Computed values

monoclinic Pd3Pt3AlIn (#12) / DFT-HSE06 / cell volume per atom: 15.3 Å3/atom
monoclinic NiCu8Al3 (#5), Li_Cu defect (site 5 of 5), 1 out of 32 / DFT-HSE06 / D(E) averaged from about 0.4 eV below to about 0.4 eV above EF: 0.269 states/eV per atom
(101)-oriented tetragonal MnFeAl4 surface (#123), 5.6 Å thin film / DFT-r2SCAN / magnetic moment per atom: 0.78 μ_B/atom
trigonal ZrPd2O6 (#162), Ag_Pd defect, 1 out of 6 / DFT-r2SCAN / lattice parameter a: 5.121 Å / c-axis length: 4.522 Å / average distance from the dopant site to its 6 nearest neighbors: 2.075 Å / relative change in volume per atom: 0.937 %
ilmenite CdSnO3 (R-3), Si substituting for O, 1 in 24 / DFT-r2SCAN / c-axis length: 15.09 Å / average distance from the dopant site to its 3 nearest neighbors: 1.950 Å / relative change in volume per atom: 5.866 %
(11-20)-oriented trigonal TiTaW surface (#156), 11.3 Å thin film / DFT-r2SCAN / D(E) averaged from about 0.2 eV below to about 0.2 eV above EF: 1.085 states/eV per atom
monoclinic BiSbTe3 (#11), nanosheet, 1L / DFT (LDA) / cleaving energy: 0.29 J m-2
orthorhombic Ca2SiTe4 (#65) / mBEEF / formation energy per atom: -0.89 eV per atom
Mo2RuTe4 (P-1) / DFT-r2SCAN / formation energy per atom: -0.38 eV per atom
monoclinic Sn3Ge5Si4 (#8), C_Ge defect (site 5 of 5), 1 out of 15 / AM05 (remark: doubtful: it includes the strain energy of another functional's geometry) / substitutional energy: 1.97 eV
orthorhombic HfCoSi (#62), Hf_Co^0 defect, 24-atom simulation cell / DFT-r2SCAN / average nearest-neighbor outward relaxation at the defect site: 0.171 Å / maximum host-atom displacement: 0.218 Å
La2Pd3AuSb4 (P-4m2), neutral Au-on-La antisite, 30-atom cell, from the pure elements / r²SCAN+SOC (remark: doubtful: it includes the strain energy of another functional's geometry) / formation energy E_f: 4.67 eV
TaPtSi (P21/m) / DFT-HSE06 / Debye temperature ΘD from the average sound velocity: 347.3 K; vs experiment: TaPtSi (Pnma): Debye temperature 318 K (polycrystal, calorimetric, low-temperature specific heat)
MgZn2-type ScTc2, Mg_Sc defect, 1 out of 12 / HSE03 / D(E) averaged from about 0.4 eV below to about 0.4 eV above EF: 0.655 states/eV per atom
monoclinic BaSbSe2F (#14), nanosheet, 1L / EV93 (remark: doubtful) / orientationally averaged effective hole mass (harmonic average): 0.963 mₑ
cubic Ba2TiRuO6 (#225) / PBEsol+DMFT / largest persistent d-electron local moment in the paramagnet: 1.582 Bohr magnetons / largest instantaneous d-electron local moment: 2.007 Bohr magnetons
Sr2Ca6Ir (Fm-3m), (111) surface, 6.5 Å film / DFT-r2SCAN / surface formation energy: 0.39 J m-2
TaMoS2Te2, Nb_Ta defect in a sheet, 1 out of 6 / DFT-r2SCAN / D(E) averaged from about 0.4 eV below to about 0.4 eV above EF: 0.585 states/eV per atom
monoclinic In2AlTe3 (#12) / r²SCAN+D3(BJ) / theoretical band gap Eg: 1.47 eV
monoclinic Ti3VB4 (#8) / MACE-MPA-0 (machine-learned potential) / cell volume per atom: 10.1 Å3/atom
LaRhNP (P4/nmm) / PET-MAD-S 1.6 (machine-learned potential) / formation energy per atom: -1.38 eV per atom
(11-20)-oriented trigonal AgCu3Al2 surface (#156), 4.1 Å thin film / DFT-r2SCAN / D(E) averaged from about 0.2 eV below to about 0.2 eV above EF: 0.495 states/eV per atom
tetragonal Rb2MgMnF6 (#123), V_Rb^0 defect, 30-atom simulation cell / DFT-HSE06 (remark: not the ground state) / theoretical width of the largest electronic gap close to EF: 3.303 eV / theoretical occupied-unoccupied gap: 0.606 eV / cell spin magnetic moment: 14 Bohr magnetons / maximum site-projected spin moment: 4.346 Bohr magnetons
(110)-oriented tetragonal ordered Hf0.5Ti1.5CN surface (#99), 4.4 Å thin film / vdW-DF-C09 / D(E) averaged from about 0.2 eV below to about 0.2 eV above EF: 0.351 states/eV per atom